DFT results

## ordered K0.5Li0.5TaO3 (space group Cmmm, #65)
r²SCAN results
enthalpy of formation: -2.88 eV atom⁻¹

## wurtzite beryllium oxide, uniaxial strain ε = -0.8% along [0001]
GGA-PBEsol results
remark: without LO-TO splitting
highest optical phonon frequency at Γ: 875 cm⁻¹
measured: unstrained BeO (bromellite, P63mc): highest zone-centre phonon = 1097 cm⁻¹ (Raman)

## GaLuO3 (space group P63/mmc, #194)
r²SCAN results
electron band mass: 0.34 mₑ

## Zn2GeP2Br2 (space group C2, #5), in the unit cell of Zn2GeP2I2
HSE06@PBE results
calculated minimum direct energy gap: 1.776 eV

## AlTiSc2O6 (space group P4/mmm, #123)
SevenNet-l3i5 (machine-learned potential) results
G_Hill: 81.93 GPa
aggregate Young's modulus Y (VRH): 215.3 GPa
elastic stiffness coefficient c11: 306.3 GPa
elastic stiffness coefficient c12: 161.3 GPa
elastic stiffness coefficient c13: 114.4 GPa
elastic stiffness coefficient c33: 343.0 GPa

## cubic BaSnO3 (space group Pm-3m)
GGA-PBE results
G_Hill: 88.59 GPa
aggregate Young's modulus Y (VRH): 217.4 GPa
elastic stiffness coefficient c11: 249.9 GPa
elastic stiffness coefficient c12: 74.40 GPa
elastic stiffness coefficient c44: 89.17 GPa
measured: shear modulus = 99.9 GPa (polycrystal, 95% dense, ultrasonic pulse-echo), Young's modulus = 244 GPa (ceramic, 298 K, 95% dense)

## AlB3N4 (space group Imm2, #44), pressurized to 6 GPa
GFN1-xTB (tight binding) results
remark: doubtful: the gap is so narrow that the bands may be inverted
harmonic average of the effective mass of holes over crystal directions: 1.292 mₑ

## ordered Sr0.5Ca0.5ZrO3 (space group Cmmm, #65)
r²SCAN results
harmonic average of the effective mass of holes over crystal directions: 1.281 mₑ